{"compound": "ZnRh₂Se₄", "space_group": "No. 227", "system": "(311) facet", "method": "r2SCAN+rVV10", "remark": "may be polar", "E_surf [J/m^2]": 1.05}
{"compound": "Ba3Pr4P5", "space_group": "P-3m1", "method": "r2SCAN+rVV10", "highest zone-centre vibrational wavenumber excluding the longitudinal-optical (LO) shift [cm⁻¹]": 286, "lowest optic-mode frequency ω_opt,min [cm⁻¹]": -7}
{"compound": "Cs₂Nb(O₂)F₅", "space_group": "No. 42", "method": "r2SCAN+rVV10", "V/N [A^3/atom]": 20.2}
{"compound": "CuAu-ordered GaAlN2", "space_group": "P-4m2", "system": "temperature: 300", "method": "Boltzmann equation in the hybrid HSE06", "average lattice thermal conductivity at room temperature (HSE06) [W m⁻¹ K⁻¹]": 149.0, "lattice thermal conductivity along the least conductive direction at room temperature (BTE, HSE06) [W m⁻¹ K⁻¹]": 122.83, "κ_ph anisotropy ratio (max/min, 300 K, HSE06-BTE)": 1.32, "avg. phonon linewidth/frequency (300 K, BTE, HSE06) [%]": 0.33, "relative coherence contribution to the lattice thermal conductivity at room temperature (BTE, HSE06) [%]": 0.04}
{"compound": "Na₂NiTiO₄", "space_group": "No. 57", "method": "r2SCAN+U", "density [g/cm³]": 4.28, "signed distance to the hull of all other phases (positive above) [meV per atom]": 13, "measured": "Na2NiTiO4 (NaFeO2 type, R-3m): density = 4.29 g/cm³ (X-ray density)"}
{"compound": "Ta₆GeSb", "space_group": "No. 200", "method": "DFT-r2SCAN", "net magnetization [Bohr magnetons per atom]": 0.00}
{"compound": "magnesium cobaltite", "space_group": "No. 91", "system": "(110) facet", "method": "DFT-r2SCAN", "VBM depth below vacuum [eV]": 5.02}
{"compound": "HfNb₂B₂N₂", "space_group": "No. 166", "method": "rev-vdW-DF2", "net magnetization [Bohr magnetons per atom]": 0.00}
{"compound": "ZnGa₄ON₄", "space_group": "No. 186", "method": "HSE06 with spin-orbit coupling where it matters, over all directions", "electron effective mass [m₀]": 0.22}
{"compound": "TaBeB", "space_group": "No. 194", "method": "DFT-PBEsol", "ρ(300 K) [μΩ cm]": 9.9}
{"compound": "silver indium molybdate", "space_group": "No. 13", "system": "temperature: 300", "method": "DFT-r2SCAN", "phonon thermal conductivity along the c axis at room temperature from r2SCAN Boltzmann transport calculations [W m⁻¹ K⁻¹]": 3.26}
{"compound": "Cs3Ag", "space_group": "P21/m", "method": "DFT-r2SCAN", "density [g/cm³]": 2.63, "cohesive energy of the solid [eV atom⁻¹]": 1.19}
{"compound": "InGa₃N₄", "space_group": "No. 8", "method": "DFT-HSE06", "κ_L along a at room temperature (HSE06, BTE) [W m⁻¹ K⁻¹]": 74.63, "bb component of the lattice thermal conductivity tensor at room temperature (BTE with HSE06 force constants) [W m⁻¹ K⁻¹]": 99.20, "κ_L,c (300 K, BTE, HSE06) [W m⁻¹ K⁻¹]": 80.99, "MFP below which phonons contribute 50% of κ_lat at room temperature (HSE06, BTE) [nm]": 345.8, "HSE06-BTE average κ_lat at room temperature with no isotope scattering [W m⁻¹ K⁻¹]": 91.63, "four-phonon scattering rate normalized to the total rate for heat-carrying phonons at room temperature (BTE at the HSE06 level) [%]": 4.0, "measured": "In0.25Ga0.75N (alloy, P63mc): thermal conductivity = 2.8 W/(m K) (film, 608 nm, 295 K, time-domain thermoreflectance)"}
{"compound": "Ni₁₁GaGe₆O₂₄", "space_group": "No. 164", "method": "DFT-r2SCAN", "density [g/cm³]": 6.07, "signed distance to the hull of all other phases (positive above) [meV per atom]": 39, "cohesive energy of the solid [eV atom⁻¹]": 4.96, "density of states at the Fermi level [per eV per atom]": 0.14}
{"compound": "InSbS₃", "space_group": "No. 11", "method": "r2SCAN+rVV10", "formation energy from the elements [eV atom⁻¹]": -0.52}
{"compound": "Cd2Ge2AsP3", "space_group": "P2221", "method": "G0W0@r2SCAN, with spin-orbit coupling where it matters, at 300 K", "p-type DOS effective mass m_d* at the G₀W₀ level [m₀]": 0.30}
{"compound": "AgAuAs₂Te₂", "space_group": "No. 9", "method": "r2SCAN+rVV10", "calculated smallest direct gap [eV]": 0.73}
{"compound": "Hf₇TiO₁₆", "space_group": "No. 216", "method": "DFT-PBEsol", "remark": "without LO-TO splitting", "highest-frequency Γ mode without LO–TO splitting [cm⁻¹]": 748}
{"compound": "RhSn", "space_group": "No. 198", "system": "(210) facet", "method": "DFT-r2SCAN", "E_surf [J/m^2]": 1.19}
{"compound": "TiNbMn₂Co₄", "space_group": "No. 123", "method": "DFT-r2SCAN", "maximum on-site magnetic moment [Bohr magnetons]": 3.50, "magnetization [T]": 1.25, "absolute spin polarisation at the Fermi level [%]": 85, "energetic preference for ferromagnetism over the lowest-lying alternative ordering [meV per magnetic atom]": 129}
{"compound": "NaBiSe₂", "space_group": "No. 15", "method": "r2SCAN+rVV10", "density [g/cm³]": 6.13, "signed distance to the hull of all other phases (positive above) [meV per atom]": 32, "cohesive energy of the solid [eV atom⁻¹]": 3.10, "measured": "NaBiSe2 (NaCl type, disordered cations, Fm-3m): density = 6.4 g/cm³ (powder, pycnometer)"}
{"compound": "BeGeP₂", "space_group": "No. 122", "method": "r2SCAN+rVV10", "modulus of elasticity in shear [GPa]": 71, "modulus of elasticity in tension [GPa]": 170}
{"compound": "W₂Mn", "space_group": "No. 139", "method": "DFT-r2SCAN", "formation energy from the elements [eV atom⁻¹]": 0.21}
{"compound": "Sc₃ZnO", "space_group": "No. 221", "system": "spin-orbit: if heavy", "method": "linear response in r2SCAN", "electron-phonon coupling strength": 0.20}
{"compound": "NaBaNb2O6", "space_group": "Fm-3m", "method": "DFT-r2SCAN", "density [g/cm³]": 5.61, "signed distance to the hull of all other phases (positive above) [meV per atom]": -6, "cohesive energy of the solid [eV atom⁻¹]": 6.23, "density of states at the Fermi level [per eV per atom]": 0.18}
{"compound": "TiGa₃", "space_group": "No. 139", "method": "DFT-r2SCAN", "modulus of elasticity in shear [GPa]": 78, "modulus of elasticity in tension [GPa]": 191}
{"compound": "A15 Nb₃Au", "method": "DFT-r2SCAN", "modulus of elasticity in shear [GPa]": 70, "modulus of elasticity in tension [GPa]": 187}
{"compound": "LiTiVN₃", "space_group": "No. 44", "method": "DFT-PBEsol", "V/N [A^3/atom]": 8.6}
{"compound": "Li₂CuSb", "space_group": "No. 63", "method": "DFT-r2SCAN", "B_0 [GPa]": 39}
{"compound": "PtAuInBi", "space_group": "P3m1", "method": "DFT-r2SCAN", "density [g/cm³]": 12.99, "signed distance to the hull of all other phases (positive above) [meV per atom]": 51, "cohesive energy of the solid [eV atom⁻¹]": 3.73, "density of states at the Fermi level [per eV per atom]": 0.39}
{"compound": "MgZr₃P₄", "space_group": "No. 221", "method": "DFT-r2SCAN", "net magnetization [Bohr magnetons per atom]": 0.00}
{"compound": "Mo₇N₈", "space_group": "No. 10", "method": "DFT-r2SCAN", "density [g/cm³]": 8.33, "signed distance to the hull of all other phases (positive above) [meV per atom]": 55, "cohesive energy of the solid [eV atom⁻¹]": 5.71, "density of states at the Fermi level [per eV per atom]": 0.30}